We ran HSE06 on Ba2Pb2HfZr3O12 (space group P-4m2, No. 115) (remark: doubtful: the cell and its end members may not have kept one structure) and found that its mixing energy relative to BaPbHf2O6 and BaPbZr2O6 in the Fm-3m structure is -0.034 meV per atom.
When tetragonal barium tungsten oxide is calculated with PBEsol, the unit-cell parameter a is 5.606 Å and the c is 12.55 Å. In the lab, BaWO4 (I41/a) shows a = 5.6, c = 12.639 Å (H0_4 type, tetragonal, X-ray diffraction).
When wurtzite-derived Zn2PN3 is calculated with r2SCAN+rVV10+SOC, the calculated maximum gap around the Fermi energy is 3.131 eV and the calculated E_gap (HOMO-LUMO) is 3.131 eV. When Zn2PN3 (Cmc21) is measured, the band gap is 4.2 eV (powder, N K-edge X-ray emission and absorption spectroscopy).
When a substitutional Hg impurity at the Ga site (HgGa) in Sr2RuGa6 (space group P-3, No. 147) (1/18 substitution) is calculated with AM05 (remark: doubtful: it includes the strain energy of another functional's geometry), the substitution energy is 0.0 eV.
We ran GAM on a film, in (010) orientation, of PdNiSn (ca. 9 Å thick, in the ordered crystal's own setting, outermost Pd sites occupied by Au) and found that its DOS near E_F (about ±0.2 eV) is 0.464 states/eV per atom.
When a substitutional Pb impurity at the Ga site (PbGa) (12-fold site) in Sc3PdGa5 (space group P-62m, No. 189) (Pb doping level: 6.67%) is calculated with r²SCAN, the unit-cell parameter a is 6.708 Å, the c is 4.120 Å, the ⟨d⟩ from the doped site to its 12 NNs is 2.993 Å and the change in average atomic volume is 2.505 %.
We ran HSE06 on the (100) CaCoPdGe2 surface (space group I-4m2, No. 119) (t_film = 4.1 Å) and found that its DOS near E_F (about ±0.2 eV) is 0.422 states/eV per atom, its near-E_F spin polarization is 21.10 % and its largest atomic spin magnetic moment is 1.857 μB.
We ran HSE06 on Zn8N4HF3 (space group C222, No. 21) (remark: doubtful: the cell and its end members may not have kept one structure) and found that its mixing energy relative to Zn2NF and Zn2NH in the I41/amd structure is -3.992 meV per atom.
When La3Au2Si4 (space group C2/m, No. 12) is calculated with optB88-vdW (remark: doubtful: it includes the strain energy of another functional's geometry), the enthalpy of formation is -0.8 eV per atom.
When Mg2SeTe (space group R-3m, No. 166) is calculated with MACE-MPA-0 (machine-learned potential), the bulk elastic modulus is 52 GPa.
We ran HSE06 on a neutral La vacancy defect (VLa) in La2Ni2Ga (space group Cmmm, No. 65) (calculated in a cell of 30 atoms) and found that its DOS near E_F (about ±0.4 eV) is 0.553 states/eV per atom.
When a neutral Ti vacancy defect (VTi) (site 1 of 3) in Ti3Ta2NbRu6 (space group P4mm, No. 99) (relative to the pure elements, supercell of 24 atoms) is calculated with N12, the energy of formation is 2.3 eV.